First-principles data

HfPb2 (space group Cmcm) by v2-sregTM (remark: doubtful) → mean density of states in a window of roughly ±0.2 eV centred on E_F 0.395 states/eV per atom
Rb₂ScRuO₆ (space group Fm-3m, cubic), in the unit cell of K₂ScRuO₆ by MS0 → mean density of states in a window of roughly ±0.2 eV centred on E_F 0.430 states/eV per atom
ordered PbSi₀.₂₅Ge₀.₇₅ (space group Pmm2, orthorhombic), in the unit cell of Sn₄SiGe₃ by DFT (r2SCAN) → mean density of states in a window of roughly ±0.2 eV centred on E_F 0.212 states/eV per atom
YCu (space group Cmcm, orthorhombic), in the unit cell of YAu by hybrid DFT (HSE06) → mean density of states in a window of roughly ±0.2 eV centred on E_F 0.625 states/eV per atom, average electron speed at the Fermi level 3.173 10⁵ m/s, Voigt–Reuss–Hill shear modulus 15.08 GPa, Young's modulus (Voigt–Reuss–Hill average) 40.53 GPa, ν (Hill average) 0.344, aggregate compressional wave velocity V_P 3.459 km/s [observed: unstrained YCu (Pm-3m): Poisson's ratio 0.3 (from measured elastic constants)]
YRuPd (space group Imma, orthorhombic) by optB88-vdW → mean density of states in a window of roughly ±0.2 eV centred on E_F 0.718 states/eV per atom
TiS2, sheet by DFT (LDA) → mean density of states in a window of roughly ±0.2 eV centred on E_F 0.249 states/eV per atom
Ti₄FeAl₂O (space group P-3m1, trigonal) by DFT-PBEsol → mean density of states in a window of roughly ±0.2 eV centred on E_F 0.672 states/eV per atom, largest on-site spin moment 0.196 μB, spin polarization ratio near the Fermi energy -2.43 %
Ti2InGa (space group P4/mmm) by HSE12s → mean density of states in a window of roughly ±0.2 eV centred on E_F 0.395 states/eV per atom, average electron speed at the Fermi level 6.311 10⁵ m/s